Simulation summary

- wurtzite CdTe [P6_3mc, hexagonal]: r2SCAN atomic volume 35.3 Å³ per atom [experiment: CdTe (F-43m): volume 34.01 Å³/atom (diffraction)]
- BaYSb [P4/nmm, tetragonal]: PBEsol (remark: without LO-TO splitting) highest phonon wavenumber at q = 0 (without LO–TO splitting) 165 cm-1
- CdZnPb2As4 [I-4, tetragonal]: PET-OMat-S (machine-learned potential) atomic volume 29.4 Å³ per atom
- hexagonal Gd2O3 [P-3m1, trigonal], (10-10) biaxial strain, ε = -1.2%: PET-OMat-S (machine-learned potential) lowest Γ-point phonon frequency excluding acoustic modes (imaginary reported as negative) 99.96 cm-1
- TaTi4VC3 [P3m1, trigonal]: PBEsol electronic density of states near the Fermi level (within about 0.2 eV) 1.014 states/eV per atom, spin polarization around the Fermi energy 0.24 %, largest single-site spin moment (m_max) 0.112 Bohr magnetons
- La2TaNbO8 [Cm]: LDA (remark: doubtful: it includes the strain energy of another functional's geometry) energy of mixing ΔE_mix (reference states: LaTaO4 and LaNbO4, both in space group Cmc21) 0.273 meV per atom
- CdMg3Se4 [Pmm2, orthorhombic]: revTPSS atomic volume 27.2 Å³ per atom
- GeSi7 [Cm, monoclinic], lattice parameters set to SnSi7 values: PET-OMat-S (machine-learned potential) lowest Γ-point phonon frequency excluding acoustic modes (imaginary reported as negative) 104.0 cm-1
- 2H-CuGaO2: HSE06 calculated bandgap energy 2.44 eV [experiment: CuGaO2 (Pna21): band gap 1.47 eV (powder, diffuse reflectance absorption edge)]
- Ag2AlBSe4 [I-4, tetragonal]: mBEEF hole conductivity effective mass (directional harmonic mean) 0.846 m0
- Na2LiS3 [Cm, monoclinic]: r2SCAN total (electronic + ionic) dielectric constant 8.2
- CdHgSTe [R3m, rhombohedral], (10-10) biaxial strain, ε = -1.2%: rev-vdW-DF2 calculated bandgap energy 0.00 eV
- MgCuAl4 [C2/m, monoclinic]: TASK electronic density of states near the Fermi level (within about 0.2 eV) 0.320 states/eV per atom
- Cs2RbMg3H9 [R-3m, rhombohedral]: HSE06 a 6.152 Å, lattice constant c 22.21 Å, density 2.965 g/cc, mean nearest-neighbor separation 2.220 Å, min. Rb–1NN distance 3.076 Å, maximum first-shell Rb–neighbour separation r_max 3.159 Å
- Ni2PdPt3Sb6 [R-3, rhombohedral]: MACE-MPA-0 (machine-learned potential) atomic volume 20.1 Å³ per atom
- PdPtAgAl [I4/mmm, tetragonal]: PBEsol enthalpy of formation -0.64 eV/atom
- Ti8Mo2NiPt [I4/mmm, tetragonal]: vdW-DF-C09 electronic density of states near the Fermi level (within about 0.4 eV) 1.308 states/eV per atom
- BaAu2AgZn2 [P-3m1, trigonal]: HSEsol calculated bandgap energy 0.00 eV
- Fe3Ga [Immm, orthorhombic], under uniaxial strain of +2% in the [010] direction, other dimensions fixed: PBEsol lowest Γ-point phonon frequency excluding acoustic modes (imaginary reported as negative) 130.8 cm-1
- In4GaP2Sb3 [R3m, rhombohedral]: r2SCAN+rVV10 enthalpy of formation -0.22 eV/atom
- SiGe [P3m1, trigonal], under 4.5 GPa: HSE06 relative volume change -4.641 %
- MnPt2Ni2 [C2/m, monoclinic]: PBEsol (remark: not the ground state) longitudinal sound speed in the polycrystalline material 4.681 km s⁻¹, vt (polycrystal) 2.390 km s⁻¹, elastic Debye temperature θD 340.8 K
- RbLiSe [P4/nmm, tetragonal], lattice parameters set to KLiSe values: PBEsol mean nearest-neighbor separation 2.834 Å, mean Rb-site bond distance (CN = 9) 3.348 Å
- Sn4CdSTe4 [R3m, rhombohedral]: LDA calculated bandgap energy 0.00 eV
- RaPbSe2 [R-3m, rhombohedral]: PET-MAD-S 1.6 (machine-learned potential) G_VRH 22.09 GPa, polycrystalline Young's modulus (Hill) 56.10 GPa, C11 70.00 GPa, C12 24.14 GPa, C13 29.05 GPa, C33 61.51 GPa
- BeCu2SiTe4 [I-42m]: mBEEF (remark: doubtful: it includes the strain energy of another functional's geometry) enthalpy of formation -0.20 eV/atom
- B4P3Sb [Amm2, orthorhombic], +1.5% [001] uniaxial strain: PBEsol lowest Γ-point phonon frequency excluding acoustic modes (imaginary reported as negative) 126.3 cm-1, κl,avg (300 K) 154.5 W/mK, average κL at room temperature (isotopically pure) 175.5 W/mK
- YAgCuIn [F-43m, cubic]: PET-MAD-S 1.6 (machine-learned potential) lowest Γ-point phonon frequency excluding acoustic modes (imaginary reported as negative) 94.86 cm-1
- Co2NiAl [P4/mmm], -3% uniaxial strain along [110]: PET-OMat-S (machine-learned potential) atomic volume 11.2 Å³ per atom
- ScBiOS2 [Ima2, orthorhombic]: rev-vdW-DF2 hole conductivity effective mass (directional harmonic mean) 1.479 m0
- pyrite-type ZnO2, (001) biaxial strain, ε = +1%: RS-DDH calculated minimum vertical band gap 5.496 eV
- Ti4WMo3C4 [R3m]: HSE06 enthalpy of formation -0.45 eV/atom